Calculated properties

Formula, Symmetry, Case, Functional, Remark, Result, experiment
TaBiBa₂O₆, R3̄, -, DFT-r2SCAN, doubtful, m_h* (harmonic average over directions) 0.411 mₑ, -
CrOs3, Pmmn, -, DFT-PBEsol, -, theoretical energy band gap 0.0 eV, -
WCrN₂, R3m, spins 120° spiral, DFT-PBEsol, -, volume 9 A^3/atom, -
AuAgLi₂As₄, P1, -, DFT-r2SCAN, -, volume 21 A^3/atom, -
beta-SnSe, Cmcm, +3% biaxial strain in the (001) plane, DFT-HSE06, -, theoretical smallest valence-to-conduction band gap at the same k-point 0.801 eV; m_h* (harmonic average over directions) 0.117 mₑ, "unstrained SnSe (orthorhombic (GeS-type, Pnma)): smallest direct gap = 1.07 eV (single crystal, 20 K, photoreflectance); unstrained SnSe (orthorhombic, distorted NaCl, Pnma): hole mass = 0.15 m_e"
Cd₂BaCs₂S₄, C2/m, -, DFT-PBEsol, -, E_f -1.2 eV per atom, -
C₃H₉Br₂ITe, C2/c, -, AM05, doubtful, m_h* (harmonic average over directions) 5.715 mₑ, -
Bi₂ScLi₃, P3̄m1, on the lattice of Li3YBi2, DFT-r2SCAN, -, density of states N(E) averaged over approximately E_F ± 0.2 eV 0.109 states/eV per atom, -
Bi₂Ba₃P₄, C2/c, -, DFT-HSE06, -, theoretical energy band gap 1.0 eV, -
Pd₅ScAs, P4/mmm, -, DFT-HSE06, -, density of states N(E) averaged over approximately E_F ± 0.2 eV 0.187 states/eV per atom; arithmetic mean of the Voigt and Reuss shear moduli 59.02 GPa; E_Hill 157.4 GPa; elastic tensor component C11 216.3 GPa; elastic tensor component C12 141.8 GPa; elastic tensor component C13 117.4 GPa, -
PbFeCu, P4/nmm, -, PET-OMat-S (machine-learned potential), without LO-TO splitting, highest-frequency Γ mode without LO–TO splitting 206 cm⁻¹, -
Co₂FeB, Pnma, +0.5% biaxial strain in the (100) plane, MACE-MPA-0 (machine-learned potential), -, energy relative to the unstrained structure 0.463 meV atom⁻¹; mean in-plane stress (negative in compression) 1.549 GPa, -